{"formula": "Ga₃Zr", "sg": "#139", "xc": "DFT-PBE", "unit-cell parameter a [Å]": 3.919, "c-axis lattice parameter [Å]": 9.175, "D_calc [g cm⁻³]": 7.080, "nearest-neighbor distance averaged over all atoms [Å]": 2.771, "shortest interatomic contact [Å]": 2.771, "measured": "a = 3.971, c = 8.729 Å (diffraction)"}
{"formula": "RbCl", "sg": "Pm-3m", "xc": "DFT-PBEsol", "unit-cell parameter a [Å]": 3.888, "D_calc [g cm⁻³]": 3.417, "nearest-neighbor distance averaged over all atoms [Å]": 3.367, "shortest interatomic contact [Å]": 3.367, "measured": "RbCl (halite type, Fm-3m): density 2.8 g/cm³"}
{"formula": "MoS₂Se₂Ta", "sg": "#187", "case": "Fe(Mo), -3% biaxial strain in the (0001) plane (indexed on the ordered cell), 1 in 4", "xc": "PBE+D3(BJ)", "unit-cell parameter a [Å]": 3.186, "c-axis lattice parameter [Å]": 12.32, "mean dopant–neighbour distance over the 6 closest atoms [Å]": 2.327, "change in average atomic volume [%]": -1.262}
{"formula": "Ni2GeSi", "sg": "Pmc21", "xc": "DFT-PBEsol", "unit-cell parameter a [Å]": 3.424, "length of lattice vector b [Å]": 5.626, "c-axis lattice parameter [Å]": 5.178, "D_calc [g cm⁻³]": 7.261, "nearest-neighbor distance averaged over all atoms [Å]": 2.292, "shortest interatomic contact [Å]": 2.268}